Simulation summary

orthorhombic NiS2 (No. 58) by mBEEF => computed band gap Eg 0.0 eV; vs measured: NiS2 (cubic pyrite, Pa-3): band gap 0.3 eV (300 K, optical studies)
rhombohedral AlIn3GaN5 (No. 160) by hybrid DFT (HSE06) => computed band gap Eg 1.2 eV
rhombohedral Fe3Cr5Mn3Si5 (No. 160), biaxially strained by +1.5% in the (0001) plane by r2SCAN+rVV10 (remark: doubtful) => computed band gap Eg 0.0 eV
cubic BiIn2 (No. 225) by DFT (PBEsol) => computed band gap Eg 0.0 eV